Task: estimate the r2SCAN+rVV10 result for Br substituting for S (site 2 of 4) in W3MoS8 in Pmm2 (1 in 16) (remark: doubtful).
Answer: cell spin magnetic moment 0.308 μB and largest local spin magnetic moment μ_spin 0.067 μB

Task: estimate the DFT (PBE) result for FeNiB2 in Amm2.
Answer: density of states N(E) averaged over approximately EF ± 0.2 eV 0.449 states/eV per atom, average band velocity magnitude at EF 2.866 10⁵ m/s, spin polarization near the Fermi level 6.74 % and largest local spin magnetic moment μ_spin 0.788 μB

Q: What does HSEsol give for a free-standing 2D crystal of GePtS2Se2 in P2/m, no. 10 (number of layers: 1)?
A: The ionization potential (IP) is 6.54 eV.

Q: What does rVV10 give for PbSe2SnTe in R3m, no. 160?
A: The formation energy per atom is -0.30 eV/atom.

Task: estimate the DFT (PBEsol) result for Hf_Nb in Li2NbO6Ta in R3, no. 146 (sublattice concentration 1/4).
Answer: unit cell dimension a 5.151 Å, unit-cell parameter c 13.86 Å, average distance from the impurity site to the 6 nearest atoms 2.059 Å and atomic volume change ΔΩ/Ω0 1.041 %

Task: estimate the DFT (PBE) result for Cd2GeLi4O8Si in Pm, no. 6.
Answer: direction-averaged hole mass mh (harmonic mean) 2.031 m₀

Task: estimate the DFT (PBEsol) result for Si_W× (next to 2 Ge and 8 Si) in Ge3Si5W4 in Amm2, no. 38 (24 atoms per supercell).
Answer: density of states N(E) averaged over approximately EF ± 0.4 eV 0.280 states/eV per atom

Task: estimate the PBEsol0 result for Mg2O3Zn(010) in Immm, no. 71 (slab thickness = 8.6 Å).
Answer: calculated E_gap 4.66 eV

Task: estimate the PET-OMAD-S (machine-learned potential) result for CuMgSb2Sr in P3m1, no. 156.
Answer: lowest zone-center optical phonon frequency (negative if imaginary) 58.24 1/cm

Q: What does PET-MAD-S 1.6 (machine-learned potential) give for AlGaN4Sc2(11-20) in P3m1, no. 156 (slab thickness = 5.0 Å)?
A: The surface energy σ is 1.73 J/m².

Q: What does DFT (r2SCAN) give for the (010) surface of MgAl2 in Cmmm (12.6 Å film)?
A: The E_vac − EF is 3.88 eV.

Q: What does optB88-vdW give for HfN2Zr(110) in P4/mmm, no. 123 (slab thickness = 9.0 Å)?
A: The E_vac − EF is 2.43 eV.

Task: estimate the PBE+D3(BJ) result for Au3BiCu2In2Sn in P3m1, no. 156.
Answer: density of states N(E) averaged over approximately EF ± 0.4 eV 0.342 states/eV per atom

Q: What does DFT (r2SCAN) give for F_B (site 2 of 2) in B6Cr2Th in Immm, no. 71 (8.33% F-doped)?
A: The unit cell dimension a is 3.113 Å, the b lattice parameter is 6.677 Å, the unit-cell parameter c is 8.501 Å, the average distance from the impurity site to the 3 nearest atoms is 2.088 Å and the atomic volume change ΔΩ/Ω0 is 4.059 %.

Task: estimate the RPBE result for the (110) surface of Ni2MnIn in Fm-3m (6.3 Å film).
Answer: total magnetic moment per atom 1.09 μB/atom

Task: estimate the DFT (PBEsol) result for PtRh(11-20) in R-3m, no. 166 (slab thickness = 6.8 Å).
Answer: density of states N(E) averaged over approximately EF ± 0.2 eV 1.904 states/eV per atom

Measurements on CTa (phase not stated) find a mean surface energy of 1.29 J/m² (1373 K).
Q: What does SevenNet-0 (machine-learned potential) give for rock-salt CTa(110) in Fm-3m, no. 225 (slab thickness = 12.6 Å)?
A: The surface energy σ is 2.75 J/m².

Task: estimate the SevenNet-0 (machine-learned potential) result for a free-standing 2D crystal of GaIn5SeTe5.
Answer: mixing energy relative to isostructural In5GaSe6 and In5GaTe6 sheets 10.24 meV atom⁻¹

Q: What does MACE-MPA-0 (machine-learned potential) give for a neutral N vacancy (site 2 of 4) in Ta2NbN3 in Pmm2 (24-atom cell, from the pure elements)?
A: The E_form is 2.16 eV.

Task: estimate the DFT (r2SCAN) result for a free-standing 2D crystal of 1T-Te2Ti (N = 2 layers).
Answer: density of states N(E) averaged over approximately EF ± 0.2 eV 0.395 states/eV per atom

Task: estimate the vdW-DF-cx result for the (11-20) surface of TiRh in R-3m (5.9 Å film).
Answer: E_vac − EF 4.01 eV

Task: estimate the PET-OMat-S (machine-learned potential) result for chalcostibite CuS2Sb(100) (slab thickness = 6.0 Å).
Answer: surface energy σ 0.36 J/m²

Task: estimate the DFT (PBEsol) result for N_C× in CNNbTi in P4/mmm, no. 123 (32 atoms per supercell).
Answer: density of states N(E) averaged over approximately EF ± 0.4 eV 0.381 states/eV per atom

Task: estimate the revPBE result for Al_Si (site 2 of 2) in C2HfSi in P3m1, no. 156 (sublattice concentration 1/8) (remark: doubtful).
Answer: cell spin magnetic moment 0.436 μB and largest local spin magnetic moment μ_spin 0.052 μB

Q: What does DFT (PBEsol) give for P_Ge (3-fold site) in C4Ge2Si5Sn in P3m1, no. 156 (12.5% P-doped)?
A: The unit cell dimension a is 3.354 Å, the unit-cell parameter c is 17.46 Å, the average distance from the impurity site to the 3 nearest atoms is 2.177 Å and the atomic volume change ΔΩ/Ω0 is 0.372 %.

Task: estimate the DFT (PBEsol) result for HfO3Zn in R3c, no. 161.
Answer: incompressibility 189 GPa

Q: What does HSE06@PBE give for zinc-blende CSn(110) (hydrogen-terminated film, 5.4 Å thick)?
A: The ionization potential (IP) is 5.17 eV.

Task: estimate the DFT (PBE) result for Sc2AlGa3N6 in C2/m (remark: doubtful).
Answer: average electron effective mass 0.63 m₀

Q: What does DFT (PBEsol) give for the (001) surface of Mn2Fe3 in Fmmm (9.9 Å film)?
A: The total magnetic moment per atom is 1.68 μB/atom.

Q: What does DFT (PBEsol) give for tetragonal As2BaFe2(101) (slab thickness = 3.7 Å)?
A: The surface energy σ is 1.13 J/m².

In the lab, BW (I41/amd) shows a volume of 10.27 Å³/atom (diffraction).
Q: What does SevenNet-0 (machine-learned potential) give for tetragonal BW?
A: The cell volume per atom is 10.6 Å^3/atom.

Task: estimate the PBE+D3(BJ) result for a free-standing 2D crystal of Mo3S4SeTe in Cm, no. 8 (N = 2 layers) (remark: doubtful).
Answer: electron affinity (EA) 3.67 eV